DFT results

At the HSE06 level, a two-dimensional crystal of MnPdTe2 (R3m) (2-layer) (remark: doubtful) shows a work function of 5.20 eV.

According to r²SCAN+rVV10, NiPt (P2/m) has a density of states within about 0.4 eV of the Fermi level of 0.897 states/eV per atom, a spin polarisation near the Fermi level of -50.67 % and a largest spin moment on one atom of 0.976 μB. Measurements on Ni0.5Pt0.5 (alloy, Fm-3m) find an ordered moment of 0.28 μB (for Ni, magnetic diffuse neutron scattering).

According to r2SCAN, Hf3Ta3NbC7 (I4mm) has an energy of formation of -0.93 eV per atom.

At the r2SCAN level, LaY2Lu3N6 (C2/m) shows a bulk modulus of 167 GPa.